First-principles data

* Li2CdSiSe2Te2 (Fmm2): HSE06 (remark: doubtful) mean electron effective mass 0.26 m_e
* tetragonal FePt3 (I4/mmm): r²SCAN density of states within about 0.2 eV of the Fermi level 0.815 states/eV per atom, mean Fermi velocity 3.293 10⁵ m/s, spin polarisation near the Fermi level -20.22 %, largest spin moment on one atom 3.487 μB, orbital moment of the most magnetic element 0.091 μB; vs observed: FePt3 (Pm-3m): ordered moment = 3.3 μB (for Fe, neutron diffraction)